| Formula | Space group | Case | measured | Method | Remark | Result |
|---|---|---|---|---|---|---|
| SnHg3Se4 | Pmn21 | (110) surface, 11.4 Å film | - | HISS+SOC | - | calculated energy gap 1.68 eV |
| wurtz-stannite CdAg₂GeS₄ | - | vanadium-for-Ag substitution, 1 out of 8 | - | PBEsol | - | net spin magnetic moment per cell 3.926 μ_B; largest local spin magnetic moment μ_spin 2.279 μ_B |
| AlAuHf | P31m | neutral Hf vacancy, 27-atom simulation cell | - | PBEsol | - | DOS near E_F (about ±0.4 eV) 0.447 states/eV per atom |
| h-boron nitride | - | 2D sheet, 2L | BN (hexagonal layered, P63/mmc): smallest direct gap = 6.36 eV (film, 300 K, photocurrent excitation spectroscopy) | rev-vdW-DF2 | - | calculated direct gap E_g,dir 4.672 eV |
| copper(I) tetrabromoaluminate | P-42c | - | optical gap = 4.39 eV (powder, diffuse reflectance onset) | BEEF-vdW | - | calculated maximum gap around the Fermi energy 2.477 eV; calculated E_LUMO − E_HOMO 2.477 eV |
| UAuCu4 | F-43m | neutral Au-on-U antisite, 24-atom cell | - | PBEsol | not the ground state; doubtful | DOS near E_F (about ±0.4 eV) 1.226 states/eV per atom; net spin magnetic moment per cell 5.585 μ_B; largest local spin magnetic moment μ_spin 1.614 μ_B |
| iron trigallide | P4₂/mnm | Na-for-Fe substitution, 1 out of 8 | - | PET-OMat-S (machine-learned potential) | - | substitution energy E_sub 3.68 eV |
| HgNaPS₄ | I-4 | - | - | HISS | - | conduction-band effective mass 0.44 m_e |
| Zn₄MgO₅(010) slab | Immm | t_film = 4.3 Å | - | LDA (VWN) | doubtful: it includes the strain energy of another functional's geometry | surface energy γ 1.03 J/m² |
| WMoS2Se2 | P3m1 | As substituting for Se (next to 3 Mo), 1 in 8 | - | OFR2 | doubtful: it includes the strain energy of another functional's geometry | substitution energy E_sub 1.50 eV |
| Al₂In₂CaSrTe₄Se₄ | P2 | - | - | PET-MAD-S 1.6+D3(BJ) (machine-learned potential) | - | ΔH_f -1.10 eV per atom |
| Y5HfN6 | C2/m | neutral Y vacancy (site 1 of 3), 36-atom cell, from the pure elements | - | HSE06 | doubtful: it includes the strain energy of another functional's geometry | ΔE_f 4.59 eV |